Calculations on wolframite-type InNbO$_{4}$ (temperature: 300) with Boltzmann equation in PET-MAD, on a structure that the potential relaxed and DFT didn't yield a share of the lattice thermal conductivity that is tunnelling between modes at 300 K by the Boltzmann equation in a learned potential of 4.48 %, a share of the heat-carrying phonons' scattering that is by four-phonon collisions at 300 K by the Boltzmann equation in a learned potential of 4.7 %, a free path beyond which half of the heat is carried at 300 K by the Boltzmann equation in a learned potential of 33.4 nm, a lattice thermal conductivity along a at 300 K by the Boltzmann equation in a learned potential of 8.93 W/(m K), a lattice thermal conductivity along b at 300 K by the Boltzmann equation in a learned potential of 6.27 W/(m K) and a lattice thermal conductivity along c at 300 K by the Boltzmann equation in a learned potential of 12.61 W/(m K). Calculations on TiSe$_{5}$ (Cmcm, no. 63) with r2SCAN+rVV10 yield a volume of 24 Å³/atom. Calculations on Ti$_{4}$V$_{3}$Mn$_{5}$(110) (Amm2, no. 38) with r2SCAN yield a surface energy of 2.3 J/m2. With r2SCAN, we obtain for Cs$_{4}$IrO$_{4}$ (C2/m, no. 12) a depth of absorption at 30.4 nm by TDDFT of 36.2 nm, a depth of absorption at 58.4 nm by TDDFT of 7.3 nm, a reflectance at 30.4 nm by TDDFT of 0.59 % and a reflectance at 58.4 nm by TDDFT of 13.3 %. With HSE06, we obtain for Eu$_{3}$Si$_{6}$O$_{9}$N$_{4}$ (P3, no. 143) a calculated band gap of 2.4 eV. Calculations on Rh$_{2}$O$_{3}$(II) (temperature: 300, grain: 20, mass of: Rh, mass: 40.0) with Boltzmann equation in r2SCAN, with Rh's mass set to 40 yield a share of the lattice thermal conductivity that is tunnelling between modes at 300 K by the Boltzmann equation in r2SCAN, with one element's mass changed of 1.00 %, a share of the heat-carrying phonons' scattering that is by four-phonon collisions at 300 K by the Boltzmann equation in r2SCAN, with one element's mass changed of 2.0 %, a free path beyond which half of the heat is carried at 300 K by the Boltzmann equation in r2SCAN, with one element's mass changed of 77.7 nm, a lattice thermal conductivity along a at 300 K by the Boltzmann equation in r2SCAN, with one element's mass changed of 50.59 W/(m K), a lattice thermal conductivity along b at 300 K by the Boltzmann equation in r2SCAN, with one element's mass changed of 60.07 W/(m K) and a lattice thermal conductivity along c at 300 K by the Boltzmann equation in r2SCAN, with one element's mass changed of 59.01 W/(m K). Calculations on η-carbide-type Zr$_{3}$Zn$_{3}$O with PBEsol yield a bulk modulus of 138 GPa. Calculations on TiGe2O6 (C2/c) with derived from AMSET without the carriers' screening of phonons (r2SCAN's bands fitted to HSE06's, with spin-orbit coupling), and from the phonons' Boltzmann equation (r2SCAN+U) yield a peak figure of merit with holes at 900 K for the lattice scaled from 300 K of 0.143. With r2SCAN, from the optical spectrum, we obtain for Hf$_{2}$Sn (Pnma, no. 62) a plasma energy of the free electrons of 2.24 eV. With r2SCAN+U, we obtain for Ni$_{2}$Co(PO$_{4}$)$_{2}$ (P2$_{1}$/c, no. 14) a bulk modulus of 111 GPa. Calculations on chalcopyrite CuAlTe$_{2}$ with r2SCAN+rVV10 yield a volume of 27 Å³/atom. Calculations on the (101) surface of Hf2CuGe4 (Cmcm) with r2SCAN+rVV10 yield a work function of 4.3 eV. Calculations on Mg$_{5}$OS$_{4}$ (I$\bar{4}$m2, no. 119) with r2SCAN yield a lattice thermal conductivity along a at 300 K by the Boltzmann equation in r2SCAN of 11.40 W/(m K), a lattice thermal conductivity along b at 300 K by the Boltzmann equation in r2SCAN of 11.40 W/(m K), a lattice thermal conductivity along c at 300 K by the Boltzmann equation in r2SCAN of 5.30 W/(m K), a free path beyond which half of the heat is carried at 300 K by the Boltzmann equation in r2SCAN of 24.1 nm, a mean lattice thermal conductivity with one isotope of each element at 300 K by the Boltzmann equation in r2SCAN of 9.60 W/(m K) and a share of the heat-carrying phonons' scattering that is by four-phonon collisions at 300 K by the Boltzmann equation in r2SCAN of 16.2 %. Calculations on Fe2Co3Ge (P-3m1) with r2SCAN yield a magnetic moment of 1.8 μB/atom. Calculations on Au3GeP7 (P21/m) with r2SCAN yield a calculated band gap of 0.0 eV. With r2SCAN, we obtain for Ti$_{3}$WMo$_{2}$B$_{4}$ (Amm2, no. 38) a formation energy of -0.7 eV/atom. Calculations on Mn$_{3}$ZnN antiperovskite with r2SCAN yield a formation energy of -0.4 eV/atom. Calculations on Ba$_{3}$SnN (P6$_{3}$/mmc, no. 194) with r2SCANh (remark: the magnetic order is undecided) yield a largest atomic moment of 0.47 μB, a magnetisation of 0.06 T and a lead of parallel spins over the best other order of 5 meV per magnetic atom. Calculations on ScSbO3 (R3m) with r2SCAN yield a magnetic moment of 0.0 μB/atom. With G0W0@r2SCAN, we obtain for LiPtPb4 (I4/mcm) a lifetime of electrons at 2 eV by G0W0 of 9.76 fs, an inelastic mean free path of electrons at 2 eV by G0W0 of 6.0 nm, an inelastic mean free path of electrons at 5 eV by G0W0 of 1.7 nm, a lifetime of holes at 2 eV by G0W0 of 10.3 fs and an inelastic mean free path of holes at 2 eV by G0W0 of 4.0 nm. With isotropic Eliashberg theory in r2SCAN, we obtain for LuPtSn (P$\bar{6}$2m, no. 189) a superconducting temperature by isotropic Eliashberg theory of 0.0 K. With r2SCAN, we obtain for Ga$_{2}$Al$_{4}$O$_{9}$ (P$\bar{3}$c1, no. 165) a density of 4.88 g/cm³, an energy above competing phases of 14 meV/atom and a cohesive energy of 5.93 eV/atom. Calculations on rock-salt SnS (Fm$\bar{3}$m, no. 225) with r2SCAN+rVV10 yield a magnetic moment of 0.0 μB/atom. Calculations on the (114) surface of ScMg2Zn (I4/mmm) with r2SCAN yield a work function of 3.8 eV. Calculations on MgCrO4 (Cmcm) (temperature: 300, mass of: Mg, mass: 65.4) with Boltzmann equation in r2SCAN, with Mg's mass set to 65.4 yield a mean lattice thermal conductivity at 300 K by the Boltzmann equation in r2SCAN, with one element's mass changed of 7.58 W/(m K), a lattice thermal conductivity in its best direction at 300 K by the Boltzmann equation in r2SCAN, with one element's mass changed of 9.81 W/(m K), a lattice thermal conductivity in its worst direction at 300 K by the Boltzmann equation in r2SCAN, with one element's mass changed of 6.43 W/(m K), a ratio of the best direction's lattice thermal conductivity to the worst's at 300 K by the Boltzmann equation in r2SCAN, with one element's mass changed of 1.53, a mean lattice thermal conductivity with one isotope of each element at 300 K by the Boltzmann equation in r2SCAN, with one element's mass changed of 7.71 W/(m K) and a mean width of the phonons, as a share of their frequency, at 300 K by the Boltzmann equation in r2SCAN, with one element's mass changed of 1.96 %. Calculations on Ti$_{3}$GaN(011) (Cmcm, no. 63) with r2SCAN yield a work function of 3.8 eV. Calculations on KMnPO$_{4}$ (P$\bar{1}$, no. 2) with r2SCAN+U yield a formation energy of -2.5 eV/atom. Calculations on La2Sn2O7 (Fd-3m) with Boltzmann equation in r2SCAN yield a share of the lattice thermal conductivity that is tunnelling between modes at 300 K by the Boltzmann equation in r2SCAN of 5.84 %, a ratio of the best direction's lattice thermal conductivity to the worst's at 300 K by the Boltzmann equation in r2SCAN of 1.00, a lattice thermal conductivity in r2SCAN at 300 K in the worst direction of 7.33 W/(m K), a mean width of the phonons, as a share of their frequency, at 300 K by the Boltzmann equation in r2SCAN of 2.06 % and a mean lattice thermal conductivity at 300 K by the Boltzmann equation in r2SCAN of 7.33 W/(m K). Calculations on olivine-type Mg$_{2}$GeSe$_{4}$ with AMSET without the carriers' screening of phonons (r2SCAN's bands fitted to HSE06's, with spin-orbit coupling) yield a mobility of holes at 300 K by AMSET of 20 cm²/(V s), a peak power factor with holes at 300 K by AMSET of 2.8 μW/(cm K²), a Seebeck coefficient with 10¹⁹ holes per cm³ at 300 K by AMSET of 271 μV/K, a peak figure of merit with holes at 300 K for an assumed lattice of 0.07, a mobility of holes at 300 K by AMSET along the second-best axis of 24 cm²/(V s) and a rate at which polar phonons scatter holes in the pure crystal at 300 K of 85.5 per ps. With r2SCAN, we obtain for the (110) surface of AgCd7 (Fm-3m) a surface energy of 0.5 J/m2. Calculations on monoclinic MnWO₄ (manganese tungsten oxide) (P2/c, monoclinic) with r2SCAN yield a bulk modulus of 139 GPa. When it is measured, the bulk modulus is 131 GPa (single crystal, high-pressure single-crystal diffraction of Macavei and Schulz). Calculations on the (51-2) surface of LaMg3Ga2 (C2/m) with r2SCAN yield a work function of 3.7 eV.